Calculated properties

AuAg2RbSe2 (space group C2/m) by r²SCAN => bulk modulus B 14 GPa
scheelite-type BaWO4 (space group I41/a) by PET-OMat-S (machine-learned potential) => bulk modulus B 54 GPa; vs expt.: bulk modulus 57 GPa (scheelite, powder x-ray diffraction under pressure)
Na5HCl4 (space group I4/mmm) by SevenNet-l3i5 (machine-learned potential) => bulk modulus B 23 GPa
Ga12Sn3Sb6Te2S (space group Fmm2) by r²SCAN => bulk modulus B 48 GPa